Simulation summary

- Ge2Bi2Te5 in Cm, biaxially strained by +1% in the (010) plane: DFT (PBE) maximum distance from Bi to its first-shell neighbors 3.466 Å, strain perpendicular to the (010) plane -0.110 %
- Au2Se3 in Fdd2: DFT (PBE) (remark: without LO-TO splitting) top zone-centre optical mode 215 cm⁻¹
- beta′-TaRu, uniaxial [100] strain of +3.6%, laterally clamped: DFT (PBE) theoretical bandgap energy 0.00 eV
- ordered NiIn1.5Al0.5 in Cmmm: PET-OMat-S (machine-learned potential) bulk modulus B 81 GPa
- ScSb3Se2Te4 in R3m: MACE-MPA-0+D3(BJ) (machine-learned potential) G_VRH 17.42 GPa, aggregate Young's modulus Y (VRH) 44.37 GPa, second-order elastic constant C11 64.87 GPa, second-order elastic constant C12 20.28 GPa, second-order elastic constant C13 21.17 GPa, second-order elastic constant C33 43.64 GPa
- Pb2FeTaO6 in P4/mmm, +2.4% biaxial strain in the (001) plane: DFT-LDA (remark: not the ground state) magnetic moment 0.33 μB/atom
- LiCuIBr in R3m: DFT (PBEsol) electron effective mass m* 0.23 m_e
- NiAs-type MnSe, ε_biax = +2% in the (0001) plane, all other strains zero: DFT (PBEsol) largest local spin magnetic moment μ_spin 3.912 μ_B, E_strain 5.308 meV atom⁻¹, average in-plane stress (σ_xx + σ_yy)/2 (tensile > 0) 2.419 GPa
- TaVCrC in P-3m1: DFT-LDA N(E) within ~0.2 eV of E_F 0.738 states/eV per atom
- gaspéite (NiCO3), uniaxial [11-20] strain of +2%, laterally clamped: LDA+U largest local spin magnetic moment μ_spin 1.718 μ_B [measured: NiCO3 (R-3c): ordered moment = 1.9 μB (for Ni, at 4.5 K, by neutron diffraction, on a powder)]
- SiO2 in P213: DFT (PBE) frequency of the lowest Γ-point optical mode (negative values denote imaginary frequencies) -28.72 cm⁻¹, mean high-frequency relative permittivity 2.185 [measured: SiO2 (amorphous): electronic permittivity = 2.13]
- Sn3GeSi2N8 in Pm: DFT-LDA volume per atom 13.0 Å³/atom
- L10 FePt in P4/mmm, +1% biaxial strain in the (001) plane: DFT-LDA strain perpendicular to the (001) plane -0.998 %
- ordered Ba0.5Ca0.5TiO3 in P-6m2: MACE-MPA-0 (machine-learned potential) (remark: without LO-TO splitting) top zone-centre optical mode 687 cm⁻¹
- In2Ga2AsSb3 in Pmm2: r²SCAN+D3(BJ) (remark: doubtful: it includes the strain energy of another functional's geometry) formation energy from the elements -0.23 eV atom⁻¹
- ordered In0.25Ga0.75Te0.375Se0.625 in P3m1, external pressure of 2 GPa: DFT-LDA (remark: doubtful: the gap is so narrow that the bands may be inverted) hole effective mass m_h* harmonically averaged over directions 0.087 m_e
- CaMnBi2 in P4/nmm: DFT (r2SCAN) (remark: not the ground state; doubtful: it includes the strain energy of another functional's geometry) formation energy from the elements -0.40 eV atom⁻¹
- WPtS2Te2 in Cm: PET-MAD-S 1.6 (machine-learned potential) (remark: without LO-TO splitting) top zone-centre optical mode 395 cm⁻¹
- SrPbZr2O6 in P4/mmm: DFT (PBEsol) (remark: doubtful) electron effective mass m* 0.83 m_e
- CuFeBr4 in Cmmm: DFT (PBE) N(E) within ~0.2 eV of E_F 0.744 states/eV per atom, spin polarization near the Fermi level -14.23 %, largest local spin magnetic moment μ_spin 3.526 μ_B
- InGaBiI in P63mc: vdW-DF-cx (remark: doubtful) N(E) within ~0.2 eV of E_F 0.094 states/eV per atom
- rock-salt BaS in Fm-3m: PET-MAD-S 1.6 (machine-learned potential) volume per atom 33.1 Å³/atom [measured: volume = 32.58 Å³/atom (diffraction)]
- CuInTe2 in C2/m, ε_biax = +1% in the (100) plane, all other strains zero: LDA (VWN) theoretical bandgap energy 0.00 eV [measured: unstrained CuInTe2 (I-42d): band gap = 0.95 eV]
- Ca4PdO6 in R-3c, ε_biax = -3.6% in the (0001) plane, all other strains zero: LAK electron effective mass m* 1.71 m_e
- V4Co6BGe6 in P-31m: DFT (PBE) formation energy from the elements -0.15 eV atom⁻¹
- Ta2C in Pbcn: PET-OMat-S (machine-learned potential) formation energy from the elements -0.60 eV atom⁻¹ [measured: Ta2C (P-3m1): formation enthalpy = -51 kcal/mol (298 K)]
- C-type Sc2O3: DFT (r2SCAN) (remark: doubtful) hole effective mass m_h* harmonically averaged over directions 1.711 m_e
- ordered W0.25Mo0.75SSe in P3m1, ε_biax = +2% in the (0001) plane, all other strains zero: PBE+D3(BJ) hole effective mass m_h* harmonically averaged over directions 0.807 m_e, E_strain 11.03 meV atom⁻¹, average in-plane stress (σ_xx + σ_yy)/2 (tensile > 0) 4.775 GPa
- ordered Si0.5Ge0.5 in P-6m2: DFT (PBEsol) (remark: without LO-TO splitting) top zone-centre optical mode 463 cm⁻¹ [measured: Si0.5Ge0.5 (diamond-type random alloy, Fd-3m): highest zone-centre phonon = 490 cm⁻¹ (film, 300 K, Raman scattering)]
- ordered Cd0.875Zn0.125S in P3m1: DFT (PBEsol) density 4.773 g/cm^3, mean nearest-neighbor separation 2.486 Å, lattice parameter a 4.081 Å, unit-cell edge length c 26.75 Å, average of the 4 shortest interatomic distances from the S site 2.503 Å
- ordered PbZr0.5Hf0.5O3 in Pmm2, biaxially strained by -2% in the (001) plane: HSE06@PBE theoretical min. direct gap 3.913 eV
- TiGeSi in F222: SevenNet-l3i5 (machine-learned potential) formation energy from the elements -0.49 eV atom⁻¹